DFT results

Q: What does DFT-HSE06 give for ThSeF2 (space group Pmmn)?
A: The computed minimum direct energy gap is 3.351 eV.

Q: What does DFT-PBEsol give for paramelaconite (Cu₄O₃) (remark: doubtful)?
A: The volume per atom is 12 A^3/atom.
In experiments on it, the volume is 12.09 Å³/atom (diffraction).

Task: estimate the SCAN+rVV10 result for cuprous oxide (space group Pn3̄m) (biaxially strained by +1.5% in the (111) plane).
Answer: strain energy per atom 1.031 meV/atom and half-trace of the in-plane stress tensor (compression negative) 0.518 GPa

Q: What does DFT (LDA) give for PtSn₂Se₆ (space group R3̄)?
A: The computed VBM–CBM gap is 0.0 eV.

Task: estimate the DFT-r2SCAN result for Cd₄Hg₂S₄TeSe (space group P1) (biaxially strained by +1.5% in the (001) plane).
Answer: computed minimum direct energy gap 0.592 eV

Task: estimate the PET-OMat-S (machine-learned potential) result for Mg2CdZnO4 (space group I-42m) (remark: without LO-TO splitting).
Answer: highest optical phonon frequency at Γ 501 cm-1

Q: What does vdW-DF3-opt1 give for Ca₃Al (space group Pm3̄m) (remark: without LO-TO splitting)?
A: The highest optical phonon frequency at Γ is 219 cm-1.

Task: estimate the DFT-PBEsol result for W₂AuPd₃ (space group Pmm2) (+0.8% axial strain in the [001] direction).
Answer: frequency of the lowest Γ-point optical mode (negative values denote imaginary frequencies) 72.57 cm-1

Task: estimate the DFT-r2SCAN result for BaSr₂Zn₃O₆ (space group C2) (external pressure of 6 GPa).
Answer: computed VBM–CBM gap 3.0 eV

Q: What does CHGNet 0.3.0 (machine-learned potential) give for AcScF₆ (space group R3̄m) (external pressure of 8 GPa)?
A: The volume per atom is 13 A^3/atom.

Task: estimate the DFT-PBEsol result for Ni₄GaGe₃ (space group Im3̄m).
Answer: DOS near EF (about ±0.2 eV) 0.419 states/eV per atom, shear modulus (VRH average) 24.79 GPa, VRH Young's modulus 70.65 GPa, c11 185.1 GPa, c12 142.6 GPa and c44 27.50 GPa

Q: What does PBEsol+D3 give for cubic tin dioxide (space group Pa3̄) (+1% axial strain in the [111] direction) (remark: without LO-TO splitting)?
A: The highest optical phonon frequency at Γ is 629 cm-1.
As measured, unstrained SnO2 (P42/mnm) has a highest zone-centre phonon of 781 cm⁻¹ (Raman).